{"formula": "Ba4AsBiO", "sg": "I4mm", "xc": "PBEsol", "volume [Å³/atom]": 34.3}
{"formula": "Y2InP", "sg": "R-3m", "xc": "r2SCAN", "volume [Å³/atom]": 26.3}
{"formula": "hcp silver", "sg": "P63/mmc", "xc": "mBEEF", "volume [Å³/atom]": 17.5, "experimental value": "volume = 17.81 Å³/atom (diffraction)"}
{"formula": "Po3Se4S2", "sg": "P1", "xc": "r2SCAN+D3(BJ)", "volume [Å³/atom]": 28.6}
{"formula": "Y2ScRh3Ni3In3", "sg": "Imm2", "case": "(010)-plane biaxial strain: +0.5%", "xc": "r2SCAN", "volume [Å³/atom]": 17.1}
{"formula": "BaMnGe", "sg": "P4/nmm", "xc": "r2SCAN", "remark": "doubtful: this method may have relaxed the cell to another structure than the given one", "volume [Å³/atom]": 32.1, "experimental value": "volume = 26.93 Å³/atom (diffraction)"}
{"formula": "CdZn4Se2Te3", "sg": "R3m", "xc": "PET-MAD-S 1.6+D3(BJ) (machine-learned potential)", "volume [Å³/atom]": 26.9}
{"formula": "CoC2N2S2", "sg": "C2/m", "case": "at 1 GPa", "xc": "LDA", "remark": "doubtful", "volume [Å³/atom]": 13.2, "experimental value": "CoC2N2S2 (C2/m) at ambient pressure: volume = 16.72 Å³/atom (300 K, diffraction)"}
{"formula": "LuSF", "sg": "P4/nmm", "xc": "Hartree-Fock+SOC", "volume [Å³/atom]": 16.6, "experimental value": "LuSF (R-3m): volume = 18.72 Å³/atom (diffraction)"}
{"formula": "Cu2In3", "sg": "P-3m1", "xc": "PET-OMat-S (machine-learned potential)", "volume [Å³/atom]": 20.1}
{"formula": "Ti2N2O", "sg": "C2/m", "xc": "PBEsol", "volume [Å³/atom]": 10.7}
{"formula": "Mg2Cd4S3Se3", "sg": "P3m1", "case": "at 3 GPa", "xc": "PBEsol+D3", "volume [Å³/atom]": 23.9}
{"formula": "Zn2Hg2SeS2Te", "sg": "Pm", "xc": "r2SCAN", "volume [Å³/atom]": 25.6}
{"formula": "Cd2Hg2ZnSe5", "sg": "R3m", "xc": "r2SCAN+D3(BJ)-ATM+SOC", "volume [Å³/atom]": 27.4}
{"formula": "TaW2Mo", "sg": "Immm", "xc": "r2SCAN", "volume [Å³/atom]": 16.3}
{"formula": "Hf6AuSn", "sg": "Pm-3", "xc": "PBEsol", "volume [Å³/atom]": 20.2}
{"formula": "Cu2HgSnSe2STe", "sg": "Cm", "xc": "r2SCAN+SOC", "volume [Å³/atom]": 25.0}
{"formula": "VNbWC3", "sg": "I4mm", "case": "+1% [100] uniaxial strain", "xc": "r2SCAN+SOC", "volume [Å³/atom]": 10.3}
{"formula": "Os2B3", "sg": "P63/mmc", "xc": "HSE06", "volume [Å³/atom]": 9.4}
{"formula": "MgAg2GeSe4", "sg": "I-4", "case": "+1.6% [100] uniaxial strain", "xc": "r2SCAN+D3(BJ)-ATM", "volume [Å³/atom]": 25.6}
{"formula": "Hf2TiS5Se", "sg": "Cm", "case": "+4.5% [100] uniaxial strain", "xc": "PET-OMAD-S+D3(BJ) (machine-learned potential)", "volume [Å³/atom]": 20.1}
{"formula": "NbOs3", "sg": "Pm-3m", "xc": "PBEsol", "volume [Å³/atom]": 14.7}
{"formula": "CsCl-type rubidium iodide", "xc": "LDA", "volume [Å³/atom]": 38.3, "experimental value": "RbI (Fm-3m): volume = 49.21 Å³/atom (diffraction)"}
{"formula": "Zr2Ga", "sg": "I4/mcm", "xc": "r2SCAN", "volume [Å³/atom]": 20.4, "experimental value": "volume = 20.39 Å³/atom (diffraction)"}
{"formula": "ScTiAu4Al2", "sg": "P4/mmm", "xc": "r2SCAN+rVV10", "volume [Å³/atom]": 16.8}
{"formula": "CdHg3ZnTe5", "sg": "R3m", "xc": "AM05", "volume [Å³/atom]": 33.6}
{"formula": "In3Al2As5", "sg": "Imm2", "xc": "r2SCAN", "volume [Å³/atom]": 26.0}
{"formula": "TiWV2Ge2", "sg": "P4mm", "xc": "OFR2", "volume [Å³/atom]": 14.5}
{"formula": "Co2TiAl", "sg": "P4/mmm", "xc": "r2SCAN", "volume [Å³/atom]": 12.3}
{"formula": "MgPt4ZnSb", "sg": "P4/mmm", "xc": "HSE12+SOC", "volume [Å³/atom]": 16.6}
{"formula": "half-Heusler lithium zinc phosphide", "case": "at 9 GPa", "xc": "PBEsol", "volume [Å³/atom]": 13.7, "experimental value": "LiZnP (F-43m) at ambient pressure: volume = 16.08 Å³/atom (diffraction)"}
{"formula": "NbRhBi", "sg": "F-43m", "xc": "HISS", "volume [Å³/atom]": 20.4}